With HSE06, we obtain for SnTe [P63/mmc] (started as NiAs type) a calculated bandgap energy of 0.00 eV. As measured, SnTe (Fm-3m) has a band gap of 0.18 eV.
With LDA, we obtain for Au2CdGeSe2Te2 [#42] a calculated bandgap energy of 0.00 eV.
Calculations on TiPdAu6 [#12] with LDA yield a N(E) within ~0.2 eV of EF of 0.597 states/eV per atom.
With r²SCAN+rVV10, we obtain for AgZn2GaO4 [C2] (remark: doubtful: it includes the strain energy of another functional's geometry) an energy relative to the ordered I-42m structure of 16.92 meV/atom.
With PBEsol, we obtain for GaAlPAs [#25] a maximum first-shell bond length around gallium of 2.437 angstrom.
Calculations on AuIn [P21/m] with PBEsol yield a N(E) within ~0.2 eV of EF of 0.286 states/eV per atom and an average electron speed at the Fermi level of 11.17 10⁵ m/s.
With PBEsol, we obtain for CuAgO3 [#5] a volume per atom of 11.1 Å3/atom.
Calculations on Mg2YBiO6 [#146] with LDA yield a formation enthalpy of -2.67 eV atom⁻¹.
With PBEsol, we obtain for TaPd2Au [I4/mmm] a lowest zone-center optical phonon frequency (negative if imaginary) of 114.7 cm^-1.
With ωB97X, we obtain for C2H8ClN [#12] a calculated min. direct gap of 11.75 eV.
Calculations on InGaAlN3 [P3m1] with PBEsol (remark: without LO-TO splitting) yield a top zone-centre optical mode of 741 cm^-1.
Calculations on Lu3SbO3 [#12] with r2SCAN (remark: doubtful: it includes the strain energy of another functional's geometry) yield a formation enthalpy of -3.07 eV atom⁻¹.
With r²SCAN+D3(BJ), we obtain for NOClF4 [#108] (under 1 GPa pressure) (remark: doubtful) a harmonic average of the effective mass of holes over crystal directions of 5.892 m_0.
With HSE06, we obtain for MgYCu2 [#225] (remark: doubtful: it includes the strain energy of another functional's geometry) a formation enthalpy of -0.19 eV atom⁻¹.
Calculations on LaCu3Al2 [#191] (constrained to the LaAg3Al2 lattice) with HSE12s yield a N(E) within ~0.2 eV of EF of 0.587 states/eV per atom.
Calculations on Lu3O [#182] with SevenNet-l3i5 (machine-learned potential) yield a lowest zone-center optical phonon frequency (negative if imaginary) of 41.69 cm^-1.
Calculations on MoCo3B2 [#191] (constrained to the NbCo3B2 lattice) with HSE06 yield a calculated bandgap energy of 0.00 eV.
Calculations on YCoIn5 [#123] with LDA yield a calculated bandgap energy of 0.00 eV.
Calculations on AcCd2BiO6 [#146] (40% unlike-species pairs, R3 ordering) with HSE06 yield an energy relative to the R3 ordering with 71% unlike pairs of 36.72 meV/atom.
With SevenNet-l3i5 (machine-learned potential), we obtain for MgRh2CoC [#123] a C44 of 46.97 GPa, a Poisson's ratio (Voigt–Reuss–Hill average) of 0.374, a longitudinal wave speed cL in a polycrystal of 6.026 km s⁻¹, a transverse acoustic velocity vT in polycrystalline form of 2.703 km s⁻¹ and an elastic Debye temperature θD of 389.4 K.
Calculations on YRu2Zn3 [P6/mmm] with HSE06 yield a formation enthalpy of -0.22 eV atom⁻¹.
Calculations on antiperovskite Ca3SnO (ε_biax = +1.5% in the (110) plane, all other strains zero) with GW (G0W0@r²SCAN) yield a calculated min. direct gap of 0.795 eV.
Calculations on Ti3Ni3PtBi4 [Cm] with HSE06 yield a calculated min. direct gap of 1.086 eV.
With AM05, we obtain for Na2InScSe4 [#82] (constrained to the Na2InGaSe4 lattice) a calculated bandgap energy of 2.15 eV.
With r2SCAN, we obtain for Fe3Sn2 [#166] (under 6 GPa pressure) a net spin moment of 1.34 μB per atom. In experiments on Fe3Sn2 (R-3m) at ambient pressure, the net moment is 1.18 μB/atom (roughly, at 5 K).
Calculations on LaLi3Al2 [#191] (uniaxial strain ε = -0.5% along [11-20]) with MACE-MPA-0 (machine-learned potential) yield a volume per atom of 20.7 Å3/atom.
Calculations on Ba2UNiO6 [#225] with PBEsol yield a bulk modulus B of 129 GPa.
Calculations on Ag3AuIn8 [#72] with PET-MAD-S 1.6 (machine-learned potential) yield a formation enthalpy of -0.07 eV atom⁻¹.
With HISS+SOC, we obtain for Ni2Ge [#189] (constrained to the Pt2Ge lattice) a N(E) within ~0.2 eV of EF of 0.255 states/eV per atom.
With LDA, we obtain for Ba5AgZn4 [#123] a volume per atom of 30.5 Å3/atom.
With rVV10, we obtain for C2H8ZnN2O4Te2 [#14] (under 8 GPa pressure) (remark: doubtful) a harmonic average of the effective mass of holes over crystal directions of 0.850 m_0.
Calculations on Ta3Re4Si [#47] (constrained to the V3Re4Si lattice) with r2SCAN yield a N(E) within ~0.2 eV of EF of 0.430 states/eV per atom.